Formula & Symmetry & Case & Theory & Remark & Result & experiment \\
\hline
In$_2$NiF$_4$ & I4/mmm, no. 139 & - & r2SCAN+rVV10 & not the ground state & calculated E$_g$ 2.1 eV & - \\
otavite (CdCO$_3$) & - & +1.5% (0001) biaxial strain & rVV10 & - & harmonic average of the effective mass of holes over crystal directions 1.702 m0; E(ε) − E(0) 2.374 meV atom⁻¹; avg. in-plane stress (+ = tension) 2.319 GPa & - \\
ordered Na$_{0.5}$Li$_{0.5}$LaHf$_2$O$_6$ & P1, no. 1 & - & DFT-PBEsol & - & cell volume per atom 13 Å^3/atom & - \\
ordered PbHf$_{0.5}$Ti$_{0.5}$O$_3$ & P4/mmm, no. 123 & - & DFT-PBEsol & - & cell volume per atom 13 Å^3/atom & - \\
BaCoSO & Cmcm, no. 63 & -2% (100) biaxial strain & DFT-PBE & - & a 4.028 Å; lattice constant b 12.44 Å; c-axis length 6.012 Å; volumetric mass density 5.387 g/cm3; avg. NN distance r$_{NN}$ 2.254 Å; minimum first-shell coordination distance d$_{min}$ of Ba 2.894 Å & BaCoSO (Cmcm): a = 3.988, b = 12.755, c = 6.107 Å (X-ray powder diffraction, on the paper's own axes) \\
TiNb2TaC4 & P2/m & +3.6% uniaxial strain along [010], other dimensions held & DFT-PBEsol & without LO-TO splitting & top zone-centre optical mode 702 cm⁻¹ & - \\
Hf$_5$CN$_4$ & R$\bar{3}$m, no. 166 & -1.5% (0001) biaxial strain & SevenNet-0 (machine-learned potential) & - & cell volume per atom 12 Å^3/atom & - \\
Au$_3$PdSb & P2/m, no. 10 & - & DFT-PBEsol & - & mean density of states in a window of roughly ±0.2 eV centred on E$_F$ 0.434 states/eV per atom & - \\